{"compound": "orthorhombic Mn1 Ni4 Pt1", "space_group": "Cmmm", "system": "+1.5% axial strain in the [100] direction", "method": "DFT (r2SCAN)", "magnetization M [μB/atom]": 1.2}
{"compound": "triclinic Al1 Ga3 In2 Sb6", "space_group": "P1", "method": "MACE-MPA-0 (machine-learned potential)", "isotropic shear modulus μ (Hill approximation) [GPa]": 22.62, "VRH-averaged elastic modulus E [GPa]": 58.40, "Voigt-Reuss-Hill Poisson ratio ν_VRH": 0.291, "hardness (Vickers, empirical estimate) [GPa]": 3.416, "longitudinal wave velocity of the polycrystalline aggregate [km s⁻¹]": 3.835, "transverse sound velocity vt of the polycrystalline aggregate [km s⁻¹]": 2.083}
{"compound": "tetragonal Fe2 Nb3 Pd1", "space_group": "P4/mmm", "method": "DFT (r2SCAN)", "remark": "doubtful: the cells may be in different spin or electronic states, so their differences needn't come from the stated change", "max. Γ phonon freq. (computed cell) [cm^-1]": 262.5}
{"compound": "Mo3S3Se2Te", "space_group": "P3m1", "system": "+1.6% uniaxial strain along [1-100]", "method": "GFN1-xTB (tight binding)", "remark": "doubtful: it relaxed to a cell whose proportions differ from the given one's by over 8%", "ΔE vs. the undeformed cell [meV per atom]": 1.959, "applied uniaxial stress (σ > 0 for tension) [GPa]": 2.060}
{"compound": "Na2YAgI2Br4", "space_group": "P1", "method": "SOGGA", "max. Γ phonon freq. (computed cell) [cm^-1]": 203.4}
{"compound": "cubic GeTe", "space_group": "Fm-3m", "method": "SG4", "volume [Å3/atom]": 25, "experimental value": "volume = 27.16 Å³/atom (diffraction)"}
{"compound": "CdZn3Se2Te2", "space_group": "Cm", "method": "AM05", "effective mass of electrons [m_0]": 0.08}
{"compound": "triclinic Ag1 Cu2 Pd6 Zn3", "space_group": "P-1", "method": "DFT (r2SCAN)", "ρ [g/cm³]": 10.39, "avg. NN distance rNN [Å]": 2.597, "a-axis lattice constant [Å]": 5.582, "unit cell dimension b [Å]": 5.927, "lattice parameter c [Å]": 6.013, "Cu–neighbour distance averaged over the 12 closest atoms [Å]": 2.714}
{"compound": "rhombohedral Bi2 Ca1 Zr1", "space_group": "R-3m", "system": "+2.4% axial strain along [1-100] at fixed cross-section", "method": "DFT (r2SCAN)", "avg. NN distance rNN [Å]": 3.077, "minimum first-shell distance around Bi [Å]": 3.029, "largest Bi–ligand distance in the first coordination shell [Å]": 3.262}
{"compound": "trigonal Cs1 F6 Li1 Pt1", "space_group": "P312", "method": "DFT (PBEsol)", "remark": "doubtful", "effective mass of electrons [m_0]": 4.45}
{"compound": "perovskite KTaO3", "method": "PBE0", "calculated energy gap [eV]": 4.3, "experimental value": "band gap = 3.5 eV (powder, diffuse reflectance)"}
{"compound": "monoclinic Cd1 Mg1 S1 Te3 Zn2", "space_group": "Cm", "method": "PBEsol+D3(BJ)", "hole eff. mass (directional harmonic avg.) [m_0]": 0.226}